| formula | space group | case | theory | remark | result | measured |
|---|---|---|---|---|---|---|
| Ti4AuIn3 | P4/mmm | - | rev-vdW-DF2 | doubtful: it includes the strain energy of another functional's geometry | heat of formation -0.2 eV per atom | - |
| La2Ru3CoGa4 | P-4m2 | - | optB88-vdW | - | electronic DOS in a window of about ±0.2 eV centered on the Fermi energy 0.496 states/eV per atom | - |
| K2Ag2TiSe4 | C222 | - | SevenNet-l3i5+D3(BJ) (machine-learned potential) | - | compression modulus 26 GPa | - |
| V4CdO10 | Amm2 | +1.5% uniaxial strain along [001] | DFT (r2SCAN) | - | longest Cd–neighbour distance in the first coordination sphere 2.217 Å; average Poisson strain -0.187 % | - |
| V2W2Mo3 | C2/m | -2.25% biaxial strain parallel to (001) | DFT (PBEsol) | doubtful: the average over energy may be far from the value at the Fermi level itself, and can even change the other way | electronic DOS in a window of about ±0.2 eV centered on the Fermi energy 0.507 states/eV per atom | - |
| Be4FeGe | F-43m | - | HSEsol | - | theoretical E_gap 0.0 eV | - |
| ScPtCuTl | F-43m | - | DFT (PBEsol) | - | average volume per atom 17 Å³/atom | - |
| Ge3O4 | Pbam | - | hybrid DFT (HSE06) | - | theoretical E_gap 2.3 eV | - |
| vanadium(IV) oxide | C2/m | - | HISS | - | magnetization M 0.3 μB per atom | - |
| MnFeZn2 | I4/mmm | at 3 GPa | DFT (PBEsol) | - | magnetization M 1.2 μB per atom | - |
| Ba6MoWO12 | R-3 | -2% biaxial strain parallel to (10-10) | DFT (PBEsol) | doubtful | m_e* 1.57 mₑ | - |
| LiAlSe2 | I-42d | - | DFT (r2SCAN) | - | m_e* 0.40 mₑ | - |
| Pt3Ni5 | I-4m2 | - | MACE-MPA-0 (machine-learned potential) | without LO-TO splitting | highest phonon wavenumber at q = 0 (without LO–TO splitting) 231 cm^-1 | - |
| In2Al2PAs3 | Cmmm | - | DFT (PBEsol) | - | heat of formation -0.1 eV per atom | - |
| Ba3Ga4Pb2 | C2/m | - | DFT (PBEsol) | - | electronic DOS in a window of about ±0.2 eV centered on the Fermi energy 0.425 states/eV per atom | - |
| Sc2ZrTiCo4 | P4/mmm | - | MACE-MPA-0 (machine-learned potential) | - | lowest zone-centre optic mode frequency (negative when imaginary) 107.7 cm^-1 | - |
| ZrTe3Se | Ama2 | - | mTASK | - | electronic DOS in a window of about ±0.2 eV centered on the Fermi energy 0.089 states/eV per atom | - |
| Cu2Co2PtAl5 | C2/m | - | PET-OMat-S (machine-learned potential) | - | compression modulus 148 GPa | - |
| C16H11ClO | P1 | - | DFT (LDA) | - | hole effective mass (harmonic mean over directions) 2.733 mₑ | - |
| Rb2GeBr2I2 | I4/mmm | -2% biaxial strain parallel to (001) | PET-OMat-S (machine-learned potential) | - | ΔE vs. the undeformed cell 4.155 meV per atom; average in-plane stress (tensile positive) -0.846 GPa | - |
| TaRhNiZn | I-4m2 | on the lattice of TaRhPtZn | OFR2 | - | maximum local spin moment 0.000 μB | - |
| Fe6AlGe | P-6m2 | spins antiparallel between neighbouring (0001) planes | LDA (VWN) | doubtful: it includes the strain energy of another functional's geometry | energy relative to the ferromagnetically initialized state 48.83 meV per Fe atom | - |
| indium monoarsenide | Cmcm | - | GFN1-xTB (tight binding) | doubtful: it relaxed to a cell whose proportions differ from the given one's by over 8% | average volume per atom 18 Å³/atom | InAs (F-43m): volume 27.79 Å³/atom (diffraction) |
| C6H4ClN3 | P-1 | pressure: 0.5 GPa | HSE06+D3(BJ) | doubtful | m_e* 3.28 mₑ | - |
| CoAg | R-3m | - | PBEsol+DMFT | - | maximum long-time d-shell magnetic moment in the paramagnetic phase 1.473 μB; largest instantaneous d-shell magnetic moment 1.813 μB; mass enhancement factor 5.691 | - |
| Ca4BiS2Cl | I4/mmm | - | WC | without LO-TO splitting | highest phonon wavenumber at q = 0 (without LO–TO splitting) 256 cm^-1 | - |
| Ag2SiSe3 | Cc | - | DFT (r2SCAN) | doubtful | hole effective mass (harmonic mean over directions) 1.174 mₑ | - |
| LaTlInAsSe4 | P2/m | - | SCAN | - | electronic DOS in a window of about ±0.2 eV centered on the Fermi energy 0.041 states/eV per atom | - |
| Au2CuSb | P4/mmm | - | WC | - | electronic DOS in a window of about ±0.2 eV centered on the Fermi energy 0.275 states/eV per atom; mean carrier speed at the Fermi energy 8.917 10⁵ m/s | - |
| MnP-type nickel monosilicide | Pnma | shear strain of +5.4% between the [001] and [100] directions | DFT (r2SCAN) | - | ⟨d_NN⟩ 2.259 Å; shortest bond length from Ni to its first coordination sphere 2.221 Å; longest Ni–neighbour distance in the first coordination sphere 2.705 Å | - |
| AuBiTe | C2/c | +2.4% biaxial (001) strain at constant perpendicular cell length | PBEsol0 | - | theoretical E_gap 0.9 eV | - |
| rubidium dichloroiodate | P6_3/mmc | - | SOGGA11 | - | average volume per atom 57 Å³/atom | - |